Simulation summary

Rb2MnSnS4 (space group I-42m) was studied in r2SCANh, where its theoretical band gap equals 2.98 eV.

PbLaZnNbO6 (space group R3) was studied in r²SCAN, where its static k value equals 43.8.

Cs4Cu4Te3Se (space group Cm) was studied in PBEsol+D3, where its volume per atom equals 37.8 Å³/atom.

ordered Ba0.5Ca0.5O (space group P4/mmm) was studied in r²SCAN (remark: without LO-TO splitting), where its highest optical phonon frequency at Γ equals 358 1/cm.

Mg2Zn4S5Se (space group P3m1) was studied in GGA-PBEsol, where its volume per atom equals 20.8 Å³/atom.

ordered LaAlSe1.5S0.5 (space group Pm) was studied in HISS, where its average electron effective mass equals 0.50 m_0.

Within r²SCAN, HfMo3Zr2C2N4 (space group Amm2) is found to have a volume per atom of 11.3 Å³/atom.

When unstrained Ba2InO3F (P4/nmm) is measured, the band gap is 4.28 eV (powder, diffuse reflectance). Ba2InO3F (space group P4/nmm) (under biaxial strain of +2% in the (001) plane) was studied in GW (G0W0@HSE06), where its theoretical band gap equals 4.13 eV.

Within GGA-PBEsol, MgAgZn (space group Imma) is found to have a ΔHf of -0.20 eV atom⁻¹.

BeCdHg3S5 (space group R3m) was studied in SevenNet-l3i5+D3(BJ) (machine-learned potential) (remark: without LO-TO splitting), where its highest optical phonon frequency at Γ equals 577 1/cm.

Within TM, ScRh5 (space group Cmmm) is found to have a DOS near EF (about ±0.4 eV) of 1.162 states/eV per atom.

Within r²SCAN, Zr2SnS3Se3 (space group P3m1) (remark: doubtful: it includes the strain energy of another functional's geometry) is found to have a ΔHf of -1.26 eV atom⁻¹.

ordered Ga0.75Al0.25P0.5Sb0.5 (space group Cmm2) was studied in MGGAC, where its directionally averaged hole effective mass (harmonic mean) equals 0.232 m_0.

ordered PbS0.5Te0.5 (space group R-3m) was studied in r²SCAN, where its volume per atom equals 30.5 Å³/atom.

Experimentally, NaInS2 (R-3m) has a band gap of 2.3 eV. NaInS2 (space group R3m) was studied in HSE, where its theoretical band gap equals 2.81 eV.

Co2AlSi (space group P4/mmm) was studied in GAM, where its theoretical band gap equals 0.00 eV.

Within r²SCAN, InSnI3 (space group C2/m) is found to have a volume per atom of 41.9 Å³/atom.

Within r²SCAN, MgPd2Al (space group Fm-3m) is found to have a volume per atom of 14.8 Å³/atom.

In2Ga4PAs5 (space group Pmm2) (-3.6% uniaxial strain along [001]) was studied in GW (G0W0@r2SCAN), where its theoretical band gap equals 1.09 eV.

Within SG4, YCuZn4 (space group R3m) is found to have a ΔHf of -0.17 eV atom⁻¹.

Within MACE-MPA-0 (machine-learned potential), bismuth orthoniobate (space group C2/c) (under biaxial strain of -2% in the (001) plane) is found to have a lowest ω_opt(Γ) (< 0 if imaginary) of 77.70 1/cm.

FeRhSi2 (space group P4/mmm) was studied in PBEsol+DMFT, where its largest long-lived d-shell local moment in the paramagnetic state equals 0.789 μB, its max. instantaneous d moment equals 1.761 μB and its mass enhancement factor equals 2.038.

Experimentally, CaTa2O6 (phase not stated) has a band gap of 4.0 eV. Within HSEsol, calcium metatantalate (space group P4/mmm) is found to have a theoretical band gap of 3.41 eV.

Within GGA-PBEsol, YCoIn5 (space group P4/mmm) is found to have a phonon contribution to the basal-plane electrical resistivity at 300 K of 10.65 μΩ cm, a c-axis electron-phonon resistivity at 300 K of 18.84 μΩ cm, an electron-phonon coupling strength λ of 0.205 and an electronic mean free path at T = 300 K of 15.23 nm.

Within r²SCAN, WRuRhPt (space group Pmmm) is found to have a ΔHf of -0.19 eV atom⁻¹.

Within SevenNet-0 (machine-learned potential), YScAu2O6 (space group P2/m) is found to have an arithmetic mean of the Voigt and Reuss shear moduli of 35.62 GPa, a Young's modulus (Voigt–Reuss–Hill average) of 96.89 GPa, a Poisson's ratio νH in the Hill approximation of 0.360, a polycrystalline longitudinal sound velocity of 4.712 km/s, a polycrystalline transverse sound velocity of 2.204 km/s and a Debye temperature from elastic constants of 305.6 K.

Within GGA-PBEsol, MnRuZn4 (space group P4/mmm) is found to have a polycrystalline transverse sound velocity of 2.414 km/s and a Debye temperature from elastic constants of 340.9 K.

Mg2CuAgAl2 (space group C2/m) was studied in r²SCAN, where its volume per atom equals 16.8 Å³/atom.

Within DFT-LDA, LaTaTe4 (space group Cmc21) is found to have a DOS near EF (about ±0.4 eV) of 0.439 states/eV per atom.

BaMgCu2V2O8 (space group P-3) was studied in r2SCAN+D3(BJ)-ATM, where its volume per atom equals 12.2 Å³/atom.

ScAlWO6 (space group P312) was studied in GGA-PBEsol, where its static k value equals 33.2.

InGaSTe2 (space group Cc) (-1.5% biaxial strain in the (001) plane, other dimensions held) was studied in GW (G0W0@HSE06), where its theoretical direct gap Eg,dir equals 2.480 eV.